compound & symmetry & system & theory & remark & result & observed \\
\hline
Ba$_{5}$Sb$_{4}$ & Cmce, #64 & (001) surface, film thickness 9.0 Å & DFT (LDA) & - & EA 1.10 eV & - \\
AgIn3Sn2S8 & R3m & - & optB88-vdW & - & near-Fermi-level density of states (DOS, window half-width ≈ 0.4 eV) 0.101 states/eV per atom & - \\
Y$_{5}$Bi$_{4}$S & I4/m, #87 & - & r2SCAN+SOC & doubtful: it includes the strain energy of another functional's geometry & formation energy per atom -1.30 eV/atom & - \\
IrSn$_{4}$ & P4/nbm, #125 & - & vdW-DF2 & - & volume 27.6 Å^3/atom & IrSn4 (I41/acd): volume 22.66 Å³/atom (diffraction) \\